LaPt3Si (P4mm): theory against experiment

### Superconducting temperature
| source | value | notes |
|---|---|---|
| anisotropic Eliashberg theory in r²SCAN | 1.7 K | calculated |
| isotropic Eliashberg theory in r²SCAN | 1.6 K | calculated |
| anisotropic Eliashberg theory in PBEsol | 1 K | calculated |
| isotropic Eliashberg theory in PBEsol | 1 K | calculated |
| experiment | 0.6 K | - |

### Band gap
| source | value | notes |
|---|---|---|
| r²SCAN | 0.00 eV | calculated |
| experiment | 0 eV | a metal, no gap |

### Debye temperature
| source | value | notes |
|---|---|---|
| r²SCAN | 261 K | calculated |
| experiment | 255 K | tetragonal CePt3B-type, calorimetric, specific heat |